{"formula": "GeSSe", "sg": "P3m1", "xc": "PBE+D3(BJ)", "remark": "without LO-TO splitting", "maximum zone-center phonon frequency (no LO-TO splitting) [1/cm]": 352}
{"formula": "BIn3P6Y2", "sg": "Cm", "xc": "PET-OMat-S (machine-learned potential)", "remark": "without LO-TO splitting", "maximum zone-center phonon frequency (no LO-TO splitting) [1/cm]": 660}
{"formula": "L10 PdPt", "case": "biaxially strained by +0.75% in the (001) plane", "xc": "PET-OMat-S (machine-learned potential)", "remark": "without LO-TO splitting", "maximum zone-center phonon frequency (no LO-TO splitting) [1/cm]": 200}
{"formula": "B1 scandium nitride", "case": "strained +2.25% in shear between [110] and [001]", "xc": "r2SCAN meta-GGA", "remark": "without LO-TO splitting", "maximum zone-center phonon frequency (no LO-TO splitting) [1/cm]": 307, "experimental value": "ScN (Fm-3m): highest zone-centre phonon 340.7 cm⁻¹ (film, spectroscopic ellipsometry)"}
{"formula": "Al2LuO6Y", "sg": "P-3m1", "xc": "r2SCAN meta-GGA", "remark": "without LO-TO splitting", "maximum zone-center phonon frequency (no LO-TO splitting) [1/cm]": 866}
{"formula": "B2NP", "sg": "P-6m2", "xc": "DFT-LDA", "remark": "without LO-TO splitting", "maximum zone-center phonon frequency (no LO-TO splitting) [1/cm]": 1373}
{"formula": "Ge3Zr2TiO9", "sg": "Amm2", "xc": "DFT (PBEsol)", "remark": "without LO-TO splitting", "maximum zone-center phonon frequency (no LO-TO splitting) [1/cm]": 781}
{"formula": "SiGe", "sg": "Cm", "case": "at 1.5 GPa", "xc": "GFN1-xTB (tight binding)", "remark": "without LO-TO splitting", "maximum zone-center phonon frequency (no LO-TO splitting) [1/cm]": 445, "experimental value": "Si0.5Ge0.5 (diamond-type random alloy, Fd-3m): highest zone-centre phonon 490 cm⁻¹ (film, 300 K, Raman scattering)"}
{"formula": "WAg", "sg": "Pm-3m", "xc": "rev-vdW-DF2", "remark": "without LO-TO splitting", "maximum zone-center phonon frequency (no LO-TO splitting) [1/cm]": 161}
{"formula": "actinium dihydride", "sg": "Fm-3m", "case": "-0.75% [111] uniaxial strain", "xc": "DFT (PBEsol)", "remark": "without LO-TO splitting", "maximum zone-center phonon frequency (no LO-TO splitting) [1/cm]": 955}
{"formula": "tungsten disulfide", "case": "2D sheet", "xc": "DFT (PBEsol)", "remark": "without LO-TO splitting", "maximum zone-center phonon frequency (no LO-TO splitting) [1/cm]": 438}
{"formula": "Br4SnSr", "sg": "P4/nmm", "xc": "rVV10", "remark": "without LO-TO splitting", "maximum zone-center phonon frequency (no LO-TO splitting) [1/cm]": 176}
{"formula": "Na2NbO6Ta", "sg": "R3", "case": "biaxially strained by +1.5% in the (0001) plane", "xc": "r2SCAN meta-GGA", "remark": "without LO-TO splitting", "maximum zone-center phonon frequency (no LO-TO splitting) [1/cm]": 782}
{"formula": "Al2As3Ga", "sg": "I-4m2", "case": "+2% [001] uniaxial strain", "xc": "PET-MAD-S 1.6 (machine-learned potential)", "remark": "without LO-TO splitting", "maximum zone-center phonon frequency (no LO-TO splitting) [1/cm]": 388}
{"formula": "wurtzite silicon carbide", "case": "biaxially strained by -2% in the (0001) plane", "xc": "DFT (PBEsol)", "remark": "without LO-TO splitting", "maximum zone-center phonon frequency (no LO-TO splitting) [1/cm]": 845, "experimental value": "unstrained SiC (3-layer polytype, F-43m): highest zone-centre phonon 795 cm⁻¹ (Raman)"}
{"formula": "SiGe3", "sg": "P-4m2", "xc": "GFN1-xTB (tight binding)", "remark": "without LO-TO splitting", "maximum zone-center phonon frequency (no LO-TO splitting) [1/cm]": 319}
{"formula": "Al2PSb", "sg": "R3m", "case": "strained +3.6% in shear between [1-100] and [11-20]", "xc": "SevenNet-l3i5+D3(BJ) (machine-learned potential)", "remark": "without LO-TO splitting", "maximum zone-center phonon frequency (no LO-TO splitting) [1/cm]": 395}
{"formula": "AsGaIn3N3", "sg": "P3m1", "case": "strained +3% in shear between [0001] and [11-20]", "xc": "GFN1-xTB (tight binding)", "remark": "without LO-TO splitting", "maximum zone-center phonon frequency (no LO-TO splitting) [1/cm]": 450}
{"formula": "indium nitride", "sg": "F-43m", "case": "uniaxial ε_[111] = +2%, ε⊥ = 0", "xc": "DFT-LDA", "remark": "without LO-TO splitting", "maximum zone-center phonon frequency (no LO-TO splitting) [1/cm]": 455, "experimental value": "InN (F-43m): highest zone-centre phonon 457 cm⁻¹ (film, Raman scattering)"}
{"formula": "AlGa2In2P5", "sg": "R3m", "xc": "MACE-MPA-0 (machine-learned potential)", "remark": "without LO-TO splitting", "maximum zone-center phonon frequency (no LO-TO splitting) [1/cm]": 421}
{"formula": "SeSiSr3", "sg": "P3m1", "xc": "PET-OMat-S (machine-learned potential)", "remark": "without LO-TO splitting", "maximum zone-center phonon frequency (no LO-TO splitting) [1/cm]": 255}
{"formula": "As2OSr4", "sg": "I4/mmm", "xc": "SevenNet-l3i5 (machine-learned potential)", "remark": "without LO-TO splitting", "maximum zone-center phonon frequency (no LO-TO splitting) [1/cm]": 326}
{"formula": "Be3HgMgS5", "sg": "R3m", "xc": "PET-OMat-S (machine-learned potential)", "remark": "without LO-TO splitting", "maximum zone-center phonon frequency (no LO-TO splitting) [1/cm]": 630}
{"formula": "Al4AsGaP4", "sg": "R3m", "case": "at p = 8 GPa", "xc": "r2SCAN+D4", "remark": "without LO-TO splitting", "maximum zone-center phonon frequency (no LO-TO splitting) [1/cm]": 521}
{"formula": "GaInO6Y2", "sg": "P-6m2", "xc": "DFT (PBEsol)", "remark": "without LO-TO splitting", "maximum zone-center phonon frequency (no LO-TO splitting) [1/cm]": 693}
{"formula": "O3-type NaCrS2", "sg": "R-3m", "xc": "MACE-MPA-0 (machine-learned potential)", "remark": "without LO-TO splitting", "maximum zone-center phonon frequency (no LO-TO splitting) [1/cm]": 300}
{"formula": "half-Heusler BiNiSc", "case": "biaxially strained by -0.8% in the (001) plane", "xc": "DFT (PBE)", "remark": "without LO-TO splitting", "maximum zone-center phonon frequency (no LO-TO splitting) [1/cm]": 220}
{"formula": "O6SnSr2Zr", "sg": "Fm-3m", "xc": "DFT (PBEsol)", "remark": "without LO-TO splitting", "maximum zone-center phonon frequency (no LO-TO splitting) [1/cm]": 828}
{"formula": "CuLiO2", "sg": "C2/m", "case": "at p = 5 GPa", "xc": "PET-OMAD-S+D3(BJ) (machine-learned potential)", "remark": "without LO-TO splitting", "maximum zone-center phonon frequency (no LO-TO splitting) [1/cm]": 656}
{"formula": "Ti4C3N", "sg": "Pm-3m", "case": "-1.5% uniaxial strain along [001]", "xc": "PET-MAD-S 1.6 (machine-learned potential)", "remark": "without LO-TO splitting", "maximum zone-center phonon frequency (no LO-TO splitting) [1/cm]": 627}
{"formula": "GaO6Sr2V", "sg": "P4/mmm", "xc": "PET-OMat-S (machine-learned potential)", "remark": "without LO-TO splitting", "maximum zone-center phonon frequency (no LO-TO splitting) [1/cm]": 691}
{"formula": "AlSe3Y", "sg": "Pm-3m", "case": "at p = 2.5 GPa", "xc": "SevenNet-l3i5 (machine-learned potential)", "remark": "without LO-TO splitting", "maximum zone-center phonon frequency (no LO-TO splitting) [1/cm]": 376}